Simulation summary

formula  symmetry  system  functional  remark  result  observed
Ca2VO3  Immm  -  DD-r2SCANH  -  calculated width of the largest electronic gap close to E$_{F}$ 3.795 eV; calculated occupied-unoccupied gap 3.795 eV; maximum atom-resolved spin moment 2.420 Bohr magnetons  -
Sr$_{4}$RuGaO$_{8}$  Cmmm  -  HSE12s  not the ground state; doubtful  calculated width of the largest electronic gap close to E$_{F}$ 2.667 eV  -
TcCl$_{3}$  R$\bar{3}$m  -  r2SCAN+rVV10  -  calculated width of the largest electronic gap close to E$_{F}$ 0.776 eV; calculated occupied-unoccupied gap 0.776 eV  -
Sn$_{3}$Si$_{5}$  I$\bar{4}$2m  C-on-Sn substitution (site 1 of 2), 1 in every 15 substituted  r2SCAN meta-GGA  -  calculated width of the largest electronic gap close to E$_{F}$ 0.686 eV; calculated occupied-unoccupied gap 0.686 eV  -
Ba$_{4}$PdP$_{2}$  I$\bar{4}$2d  Ir-on-Pd substitution, 1 in every 4 substituted  HSE06 hybrid DFT  -  calculated width of the largest electronic gap close to E$_{F}$ 0.936 eV; calculated occupied-unoccupied gap 0.000 eV  -
Zn$_{2}$Mo$_{3}$O$_{8}$  P6$_{3}$mc  vanadium-on-Zn substitution (4-fold site), 1 in every 4 substituted  HSE06 hybrid DFT  doubtful: the moment doesn't fit the electron count, so bands are partly filled on this k-mesh  calculated width of the largest electronic gap close to E$_{F}$ 0.518 eV; calculated occupied-unoccupied gap 0.000 eV; total magnetization of the cell 1.125 Bohr magnetons; maximum atom-resolved spin moment 1.781 Bohr magnetons  undoped Zn2Mo3O8 (polar hexagonal A2Mo3O8 (kamiokite type), P63mc): band gap = 1.75 eV (single crystal, optical transmittance)
HfTiPtS6  P3m1  As substituting for S (site 6 of 6), 1 in 24  HSE06+D3(BJ)  -  calculated width of the largest electronic gap close to E$_{F}$ 0.427 eV; calculated occupied-unoccupied gap 0.000 eV  -
alpha-B  -  -  HSE06 hybrid DFT  -  calculated width of the largest electronic gap close to E$_{F}$ 2.116 eV; calculated occupied-unoccupied gap 2.116 eV  B (β-rhombohedral, R-3m): band gap = 1.56 eV (intrinsic, approximate)
orthorhombic CsPbCl$_{3}$  Pnma  Al-on-Pb substitution, doped with 25% aluminum  HSE06 hybrid DFT  doubtful: the k-mesh, or the interpolation on it, may be too coarse  calculated width of the largest electronic gap close to E$_{F}$ 2.548 eV; total magnetization of the cell 0.000 Bohr magnetons; maximum atom-resolved spin moment 0.000 Bohr magnetons  -
Cs$_{3}$TeO$_{3}$F$_{3}$  R3  S-on-O substitution, 1 in every 9 substituted  HSE06 hybrid DFT  -  calculated width of the largest electronic gap close to E$_{F}$ 3.722 eV; calculated occupied-unoccupied gap 3.722 eV  -
CdS  R3m  -  TASK  -  calculated width of the largest electronic gap close to E$_{F}$ 2.662 eV; calculated occupied-unoccupied gap 2.662 eV  CdS (phase not stated): band gap = 2.4 eV (bulk macrocrystals)
Rb$_{2}$SeBr$_{4}$  I4/mmm  S-on-Br substitution, 1 in every 16 substituted  B3PW91  -  calculated width of the largest electronic gap close to E$_{F}$ 1.864 eV; calculated occupied-unoccupied gap 1.864 eV; total magnetization of the cell 1 Bohr magnetons; maximum atom-resolved spin moment 0.294 Bohr magnetons  -
tetragonal LaNbO$_{4}$  -  -  HSE06 hybrid DFT  -  calculated width of the largest electronic gap close to E$_{F}$ 5.884 eV; calculated occupied-unoccupied gap 5.884 eV  LaNbO4 (C2/c): optical gap = 4.35 eV (from a fit that allows for excitons, at an unstated temperature, by diffuse reflectance, on a powder)
Zr2TiGeO8  P2  Bi substituting for Ge, 1 in 4  RS-DDH  -  calculated width of the largest electronic gap close to E$_{F}$ 1.823 eV; calculated occupied-unoccupied gap 1.604 eV; total magnetization of the cell 1 Bohr magnetons; maximum atom-resolved spin moment 0.168 Bohr magnetons  -
N$_{2}$H$_{3}$I$_{3}$  P2$_{1}$/m  -  r2SCAN+D3(BJ)  -  calculated width of the largest electronic gap close to E$_{F}$ 0.851 eV; calculated occupied-unoccupied gap 0.851 eV  -
Ca2MgSi2O7  P-421m  Cu substituting for Mg, 1 in 4  DD-PBE0  -  calculated width of the largest electronic gap close to E$_{F}$ 7.276 eV; calculated occupied-unoccupied gap 7.276 eV; total magnetization of the cell 1 Bohr magnetons; maximum atom-resolved spin moment 0.830 Bohr magnetons  undoped Ca2MgSi2O7 (P-421m): optical gap = 7.0 eV (roughly, between 10 K and room temperature, from the excitation spectra of Eu²⁺)